DFT results

* marcasite-type OsAs2: r2SCAN energy of formation -0.30 eV/atom
* rock-salt cobalt monoxide in Fm-3m: vdW-DF-cx energy of formation -0.71 eV/atom; vs measured: formation enthalpy -237.9 kJ/mol
* pyrite-type platinum diantimonide in Pa-3: OFR2 isotropic shear modulus 68.8 GPa, isotropic Young's modulus 173 GPa, isotropic Poisson's ratio 0.260, elastic constant C11 245 GPa, elastic constant C12 58.1 GPa, elastic constant C13 58.1 GPa; vs measured: C11 260 GPa (pyrite, single crystal, 298 K, ultrasonic pulse-echo), C12 68 GPa (pyrite, single crystal, 298 K, ultrasonic pulse-echo)
* B2 GdRh: rev-vdW-DF2 energy of formation -0.79 eV/atom; vs measured: formation enthalpy -140 kJ/mol (give or take 0.022, by direct synthesis calorimetry)
* LaPdBi in F-43m: BLYP bulk modulus 60 GPa
* zircon-type terbium orthophosphate: BLYP, Reuss's bound, as under hydrostatic pressure bulk modulus 121 GPa
* ruthenium oxide in Pa-3: revTPSS isotropic shear modulus 152 GPa, isotropic Young's modulus 390 GPa, isotropic Poisson's ratio 0.285, elastic constant C11 482 GPa, elastic constant C12 212 GPa, elastic constant C13 212 GPa
* CsCl-type CsI in Pm-3m: revTPSS computed band gap 4.14 eV; vs measured: band gap 6.2 eV